Computed values

formula	space group	system	functional	remark	result	measured
In3Ga4SbAs6	No. 8	-	HSEsol	-	calculated band-gap energy 0.43 eV	-
CaCu2Ga3 intermetallic	No. 191	-	r²SCAN	-	atomic volume 16.5 Å^3/atom	-
barium magnesium selenide (Ba2MgSe3)	No. 71	-	GGA-PBEsol	-	lowest optical-branch frequency at the BZ center (negative for an imaginary mode) -118.5 cm^-1; mean electronic dielectric constant ε∞ 6.189; strong-absorption onset (α = 10 μm⁻¹) 2.553 eV; reflectance at 589 nm 26.21 %; index of refraction n for 589 nm light 3.095; k at 589 nm 0.090	-
ordered Hf0.5Ti0.5Au	No. 99	-2.25% isotropic strain within the (001) plane	HSE	without LO-TO splitting	maximum zone-center phonon frequency (no LO-TO splitting) 266 cm^-1	-
Mg2GeO4 (magnesium orthogermanate)	No. 164	-	HSE	-	calculated lowest direct bandgap 5.426 eV	Mg2GeO4 (spinel, Fd-3m): optical gap = 5.1 eV (film, spectroscopic ellipsometry)
Al2O3 (alumina)	No. 194	-	r²SCAN	-	atomic volume 9.0 Å^3/atom	Al2O3 (R-3c): volume = 8.50 Å³/atom (diffraction)
ZnPtSb	F-43m	-	rSCAN	-	ΔHf -0.44 eV/atom	-
Cd3SbClI2	No. 6	-	r²SCAN	-	atomic volume 38.5 Å^3/atom	-
ordered Mg0.5Hg0.5F2	No. 123	-	GGA-PBEsol	-	electron effective mass 0.41 m0	-
magnesium gold aluminum telluride (Mg2AuAlTe4)	No. 121	-	TASK	-	electron effective mass 0.20 m0	-
Ni2CuIn	I-4m2	-	BEEF-vdW	-	ΔHf -0.03 eV/atom	-
LaRhGe3	Fmm2	-	r²SCAN	-	lattice parameter along the a axis 6.273 Å; unit-cell parameter b 6.276 Å; c 10.08 Å; theoretical density 7.693 g/cm³; mean nearest-neighbor separation 2.589 Å; mean bond length at the Rh site for 5-fold coordination 2.439 Å	-
Sr2RuGa intermetallic	No. 160	-	HSEsol	-	lowest optical-branch frequency at the BZ center (negative for an imaginary mode) 72.75 cm^-1	-
V5Pt intermetallic	No. 65	-	r²SCAN	-	density of electronic states g(E) within roughly 0.2 eV on either side of the Fermi level 0.802 states/eV per atom	-
SrNiCuSi	R3m	-	rVV10	-	ΔHf -0.37 eV/atom	-
Ta4Nb3	P6/mmm	-	GGA-PBEsol	without LO-TO splitting	maximum zone-center phonon frequency (no LO-TO splitting) 325 cm^-1	-
cubic rubidium zinc fluoride	-	-	r²SCAN	-	lowest optical-branch frequency at the BZ center (negative for an imaginary mode) 125.2 cm^-1; average κL at 300 K 3.561 W/(m K); average lattice thermal conductivity of the isotopically pure crystal at 300 K 3.584 W/(m K)	-
Sn2Ge3SeTe4	No. 160	-	r²SCAN+rVV10	-	electron effective mass 0.30 m0	-
In4As2PSb	No. 82	+2% isotropic strain within the (001) plane	SG4	-	atomic volume 29.3 Å^3/atom	-
half-Heusler YPdSb	F-43m	-	GGA-PBEsol	-	atomic volume 23.0 Å^3/atom	-
barium strontium oxide (Ba2SrO3)	No. 71	-	SevenNet-0 (machine-learned potential)	-	atomic volume 20.6 Å^3/atom	-
KMgCuSe2	P2/c	-	GGA-PBEsol	doubtful	harmonic mean of the directional hole effective masses 1.157 m0	-
MgAu2Al	P4/mmm	-	r²SCAN	-	lattice parameter along the a axis 4.459 Å; c 3.348 Å; theoretical density 11.11 g/cm³; mean nearest-neighbor separation 2.788 Å	-
WTaSi2C4	No. 156	-	HSE	-	calculated band-gap energy 0.00 eV	-
Ag2ZnSiSe4	No. 31	-	mBEEF	-	atomic volume 24.5 Å^3/atom	-
W6B3C	Amm2	-	rVV10	-	density of electronic states g(E) within roughly 0.2 eV on either side of the Fermi level 0.525 states/eV per atom	-
ZrFe5O3	P31m	on the lattice of ZrTi5O3	SevenNet-0 (machine-learned potential)	without LO-TO splitting	maximum zone-center phonon frequency (no LO-TO splitting) 629 cm^-1	-
Hg2Zn3Se4Te	No. 160	under 2 GPa	r²SCAN+D3(BJ)	-	atomic volume 25.3 Å^3/atom	-
Ge2Si	No. 44	-	r²SCAN	-	lattice parameter along the a axis 3.952 Å; unit-cell parameter b 11.85 Å; c 5.588 Å; theoretical density 4.399 g/cm³; mean nearest-neighbor separation 2.408 Å	-
Sr2MnTeO6	Fm-3m	-	SCAN	not the ground state	magnetic moment per atom 0.22 Bohr magnetons per atom	-
ZnN6	C2	-0.8% biaxial strain in the (001) plane	PET-OMat-S (machine-learned potential)	-	atomic volume 15.3 Å^3/atom	-
ordered SnSe0.2Te0.8	No. 12	-	GGA-PBEsol	-	ΔHf -0.32 eV/atom	-